First-principles data

rhombohedral CuTlO2 in #166 was studied in MACE-MPA-0 (machine-learned potential), where its mean atomic volume equals 16 Å³/atom.
chalcostibite CuSbS2 ((001) in-plane biaxial strain of -2.4%) was studied in PBEsol, where its mean atomic volume equals 19 Å³/atom. As measured, unstrained CuSbS2 (Pnma) has a volume of 20.69 Å³/atom (diffraction).
tetragonal SrNiRuGe2 in #119 was studied in r2SCAN+rVV10, where its mean atomic volume equals 18 Å³/atom.
Mg4ScAg in P4/mmm was studied in AM05, where its mean atomic volume equals 21 Å³/atom.
Within PBEsol, orthorhombic Hf2RuN3 in #71 is found to have a mean atomic volume of 11 Å³/atom.
Ti3Ag4 in I4/mmm was studied in PBEsol, where its mean atomic volume equals 16 Å³/atom.
tetragonal WZnAl2 in #119 ((001) in-plane biaxial strain of -1%) was studied in PBEsol, where its mean atomic volume equals 14 Å³/atom.
Within sX-LDA, tetragonal AlSb in #136 is found to have a mean atomic volume of 29 Å³/atom. As measured, AlSb (F-43m) has a volume of 28.86 Å³/atom (diffraction).
Within r2SCAN, monoclinic Pt2InF8 in #12 ((010) in-plane biaxial strain of +2%) is found to have a mean atomic volume of 16 Å³/atom.
tetragonal V2In in #139 (uniaxial [001] strain of +1.5%) was studied in r2SCAN+rVV10, where its mean atomic volume equals 16 Å³/atom.
Within HSE06, monoclinic CuInTe2 in #8 is found to have a mean atomic volume of 31 Å³/atom. Experimentally, CuInTe2 (I-42d) has a volume of 29.33 Å³/atom (diffraction).
Within GFN1-xTB (tight binding), orthorhombic WGe5C6 in #21 is found to have a mean atomic volume of 13 Å³/atom.
monoclinic ordered Cd0.25Mg0.75S0.5Te0.5 in #6 ((001) in-plane biaxial strain of -1.5%) was studied in PBEsol, where its mean atomic volume equals 27 Å³/atom.
TaIn in P213 was studied in r2SCAN+SOC, where its mean atomic volume equals 20 Å³/atom.
cubic La6Al2O in #225 was studied in HSE03, where its mean atomic volume equals 29 Å³/atom.
tetragonal Nb2Cr in #140 was studied in r2SCAN, where its mean atomic volume equals 16 Å³/atom.
ZrIrBi in F-43m was studied in PET-OMAD-S (machine-learned potential), where its mean atomic volume equals 22 Å³/atom.
orthorhombic CaLaRhPt in #38 was studied in HSE06, where its mean atomic volume equals 23 Å³/atom.
hexagonal NaAcSbH in #187 (uniaxial [0001] strain of +1%) was studied in rVV10, where its mean atomic volume equals 24 Å³/atom.
Cu2InAlOSe3 in P1 was studied in r2SCANh, where its mean atomic volume equals 20 Å³/atom.
tetragonal Cu2HgPbSe4 in #121 was studied in LDA, where its mean atomic volume equals 24 Å³/atom.
tetragonal Ca2AlC4 in #139 was studied in r2SCAN+D3(BJ), where its mean atomic volume equals 14 Å³/atom.
wurtzite ZnO (uniaxial [1-100] strain of +0.5%) was studied in PET-OMAD-S+D3(BJ) (machine-learned potential), where its mean atomic volume equals 12 Å³/atom. In the lab, unstrained ZnO (P63mc) shows a volume of 11.90 Å³/atom (293 K, diffraction).
Within HSE06, HfTiVSi6 in Cm is found to have a mean atomic volume of 14 Å³/atom.